HSE06 hybrid DFT predicts that Mg₂V₂O₇ (space group No. 12) has a calculated lowest direct bandgap of 4.18 eV.
HSE06+D3 gives Ag₂InAlTe₄ (space group No. 121) a calculated lowest direct bandgap of 1.14 eV, a calculated energy gap including spin-orbit interaction of 0.91 eV, a volumetric mass density of 5.87 g cm⁻³ and a formation energy ΔE_cp relative to the most competing phases of 17 meV atom⁻¹.
HSE06 hybrid DFT gives LaHoSiO₄Te (space group No. 57) (remark: 4f levels left out) a calculated lowest direct bandgap of 2.89 eV and a calculated energy gap including spin-orbit interaction of 2.80 eV.
HSE06 hybrid DFT gives Mg5ZnN4 (space group Pmmn) a calculated lowest direct bandgap of 2.14 eV, a volumetric mass density of 3.33 g cm⁻³ and a formation energy ΔE_cp relative to the most competing phases of 101 meV atom⁻¹.
HSE06 hybrid DFT gives CsNaUS₃ (space group No. 63) a calculated lowest direct bandgap of 2.75 eV.
r2SCAN+rVV10 predicts that SiAsSe (space group No. 10) has a calculated lowest direct bandgap of 1.10 eV.
HSE06 hybrid DFT predicts that Ca4SnSe5 (space group I4/m) has a calculated lowest direct bandgap of 1.94 eV and a calculated energy gap including spin-orbit interaction of 1.85 eV. Measurements on Sn0.2Ca0.8Se (alloy, Fm-3m) find a band gap of 2.0 eV (film).
HSE06 hybrid DFT gives NaCuO (space group No. 139) a calculated lowest direct bandgap of 2.81 eV.
HSEsol predicts that Hf₂N₂Po (space group No. 15) has a calculated lowest direct bandgap of 1.43 eV, a calculated energy gap including spin-orbit interaction of 0.98 eV, a volumetric mass density of 10.62 g cm⁻³ and a formation energy ΔE_cp relative to the most competing phases of 57 meV atom⁻¹.
r2SCAN+rVV10 predicts that CdS (space group No. 194) has a calculated lowest direct bandgap of 0.63 eV. In the lab, CdS (P63mc) shows a band gap of 2.58 eV (at 1.3 K).
HSE06 hybrid DFT gives Li₁₂UMo₅O₂₄ (space group No. 1) a calculated lowest direct bandgap of 4.04 eV and a volumetric mass density of 3.45 g cm⁻³.
HSE06 hybrid DFT gives LiSrCaMg₂AlN₄ (space group No. 12) a calculated lowest direct bandgap of 2.73 eV and a calculated energy gap including spin-orbit interaction of 2.73 eV.